First-principles data

Ni7PdPtRu3 in Fmmm
functional: PBEsol
mean atomic volume: 11.9 A^3/atom

In5AlP4Sb2 in Cm, +1% uniaxial strain along [010]
functional: optPBE-vdW
mean atomic volume: 29.1 A^3/atom

AuSrO2 in R-3m
functional: MACE-MPA-0 (machine-learned potential)
B_0: 52 GPa

Sr3Li4Si2 in C2/m
functional: PET-MAD-S 1.6 (machine-learned potential)
remark: doubtful: it relaxed to a cell whose proportions differ from the given one's by over 8%
formation energy from the elements: -0.25 eV atom⁻¹

Sb2S2Se in Immm
functional: MVS
589 nm reflectivity: 49.87 %
refractive index n (λ = 589 nm): 4.697
optical extinction coefficient at a wavelength of 589 nm: 2.242
refractive index n (λ = 193 nm): 1.035
optical extinction coefficient at a wavelength of 193 nm: 1.619

cesium titanium iodide double perovskite
functional: DD-RSH-CAM
computed band gap E_g: 2.90 eV
expt.: optical gap = 1.02 eV (powder, indirect optical onset)

Ti2AlO in P63/mmc
functional: r²SCAN
mean atomic volume: 12.8 A^3/atom

Nb2Si in I4/mcm
functional: v2-sregTM
D(E) averaged from about 0.2 eV below to about 0.2 eV above E_F: 0.677 states/eV per atom

CdPb3Se4 in Amm2, at 3 GPa
functional: r2SCAN+rVV10
strong-absorption onset (α = 10 μm⁻¹): 1.695 eV
589 nm reflectivity: 48.32 %
refractive index n (λ = 589 nm): 4.933
refractive index n (λ = 193 nm): 1.124
optical extinction coefficient at a wavelength of 193 nm: 1.954

TeAsI in P21/m, +2.4% biaxial strain in the (100) plane, other dimensions held
functional: GW (G0W0 from r2SCAN)
computed minimum vertical band gap: 1.492 eV

Co2Fe3Pd2 in Cm, on the lattice of Mn2Fe3Co2
functional: PBEsol
average nearest-neighbor distance: 2.336 Å
average of the 8 shortest interatomic distances from the Pd site: 2.472 Å

Ga4In2TeS3Se2 in Cm
functional: HSE06+D3
minimum distance from S to its nearest neighbors: 2.343 Å
longest S–neighbour distance in the first coordination sphere: 2.544 Å

MnB4 (manganese tetraboride) in Pnnm, +2.25% uniaxial strain along [100]
functional: AM05
computed band gap E_g: 0.00 eV

C32H30O8S2 in P-1, at 1 GPa
functional: PET-OMAD-S+D3(BJ) (machine-learned potential)
softest optical mode frequency at q = 0 (negative if unstable): 17.58 cm-1

CuPt4CoRu2 in P4/mmm
functional: r²SCAN
remark: doubtful
formation energy from the elements: 0.02 eV atom⁻¹

ordered Ta0.5Nb0.5As in Imm2
functional: LDA
softest optical mode frequency at q = 0 (negative if unstable): 135.1 cm-1